We ran rVV10 on InSbSe<sub>3</sub> (space group R3m) (remark: without LO-TO splitting) and found that its highest zone-center phonon is 191 cm⁻¹.
As measured, unstrained SnO2 (P42/mnm) has a volume of 11.92 Å³/atom (diffraction). When rutile SnO<sub>2</sub> (biaxial ε<sub>∥</sub> = -0.8%, (001) plane) is calculated with PBE, the volume is 12 Å³ per atom.